At the LDA level, tetragonal LuY₂Cu (space group P4/mmm) (keeping the LaY₂Cu lattice) (remark: doubtful: it relaxed to a cell whose proportions differ from the given one's by over 8%) shows a DOS within ~0.2 eV of EF of 1.416 states/eV per atom and a Fermi velocity averaged over the Fermi surface of 2.552 10⁵ m/s.

According to r²SCAN, monoclinic Sr₂Ca₄TeSeS₄ (space group C2) has a ΔEf of -2.32 eV per atom.

At the HSE06 level, Al3P2Sb (space group I-4m2) (-2% biaxial strain in the (001) plane) shows a computed band-gap energy of 1.31 eV.

At the PET-OMat-S (machine-learned potential) level, tetragonal V₃Cr (space group P4/mmm) shows an elastic stiffness constant C44 of 3.66 GPa and a VRH Poisson's ratio of 0.453.

At the HSE06 level, hexagonal HfNbC₂ (space group P-6m2) shows a bulk modulus B of 226 GPa.

At the rev-vdW-DF2 level, SiS2 (space group P42/mnm) shows an average volume per atom of 17.6 Å³/atom. In experiments on SiS2 (I-42d), the volume is 21.34 Å³/atom (diffraction).

At the PBEsol level, tetragonal AgAuCuPSe₄ (space group I-4) shows a ΔEf of -0.04 eV per atom.

At the BLYP level, tetragonal Mo₂RuNi (space group I4/mmm) shows a computed band-gap energy of 0.00 eV.

According to PBEsol, orthorhombic Cs₂AgTaSe₄ (space group Fddd) (uniaxial [010] strain of +2%, laterally clamped) has a softest optical mode frequency at q = 0 (negative if unstable) of 13.54 1/cm, an ε∞ (isotropic average) of 4.484 and a directionally averaged long-wavelength refractive index of 2.118.

At the r²SCAN level, cubic Ni₇Au (space group Fm-3m) shows a net spin moment of 0.66 μB/atom.

According to MS2, orthorhombic Cd₅S₃SeTe (space group Imm2) has a computed band-gap energy of 0.78 eV.

At the PBEsol+D3(BJ) level, LiBeP (space group R-3m) shows a Debye temperature (elastic) of 749.3 K.

At the PET-OMat-S (machine-learned potential) level, orthorhombic Li₄CuNCl₂ (space group Immm) shows a softest optical mode frequency at q = 0 (negative if unstable) of 94.29 1/cm.

According to PBEsol, monoclinic RuAsSe (space group P2₁/c) (remark: without LO-TO splitting) has a highest-frequency Γ mode without LO–TO splitting of 312 1/cm.

According to rev-vdW-DF2, tetragonal ordered AuGa₀.₂₅Al₀.₇₅ (space group P4/mmm) has a DOS within ~0.2 eV of EF of 0.354 states/eV per atom.

According to PBEsol, tetragonal ScAuAg (space group I4mm) (-2% axial strain in the [110] direction) has a DOS within ~0.2 eV of EF of 0.359 states/eV per atom, a Fermi velocity averaged over the Fermi surface of 5.489 10⁵ m/s, a ΔE vs. the undeformed cell of 4.487 meV atom⁻¹ and a σ (uniaxial, tension positive) of -4.022 GPa.

At the PET-OMat-S (machine-learned potential) level, Cu2InSnSb2 (space group R3m) (remark: doubtful: it relaxed to a cell whose proportions differ from the given one's by over 8%) shows an elastic stiffness constant C44 of 16.97 GPa, a VRH Poisson's ratio of 0.421, an aggregate compressional wave velocity VP of 3.295 km/s, a vt (polycrystal) of 1.217 km/s and a Debye temperature (elastic) of 144.7 K.

According to PBEsol, cubic VMo (space group Fd-3m) has a DOS within ~0.2 eV of EF of 0.794 states/eV per atom and a Fermi velocity averaged over the Fermi surface of 5.596 10⁵ m/s.

According to optPBE-vdW, SrSiO3 (space group Pm-3m) has an average volume per atom of 10.1 Å³/atom. In experiments on SrSiO3 (C2/c), the volume is 14.92 Å³/atom (293 K, diffraction).

At the PET-OMat-S (machine-learned potential) level, monoclinic ordered Hf₀.₅Ti₀.₅O₂ (space group C2/m) shows an average volume per atom of 13.0 Å³/atom.

At the PBEsol level, tetragonal Sc₂N (space group I4₁/amd) shows a ρ0λ averaged over transport directions of 14.52 10⁻¹⁶ Ω m², a basal-plane ρλ of 15.39 10⁻¹⁶ Ω m², a ρλ figure of merit for c-axis transport of 13.05 10⁻¹⁶ Ω m², a total-energy difference E − E_P63mc of 22.95 meV atom⁻¹, a VRH Poisson's ratio of 0.227 and an aggregate compressional wave velocity VP of 7.794 km/s.

According to r²SCAN, cubic MgHfAgZn (space group F-43m) has a crystallographic density Dx of 8.728 g/cm³, a ⟨dNN⟩ of 2.853 Å, a cell parameter a of 6.590 Å and an average nearest-neighbor distance at the 8-coordinate Ag site of 2.853 Å.

At the mTASK level, orthorhombic CaO₃ (space group Aea2) shows a me* of 1.77 m_e.

According to r2SCAN+D3(BJ), CaIrO3-type MgGeO₃ has a static relative permittivity of 18.7. As measured, MgGeO3 (Pbca) has a static permittivity of 6.8 (polycrystal, microwave dielectric measurement).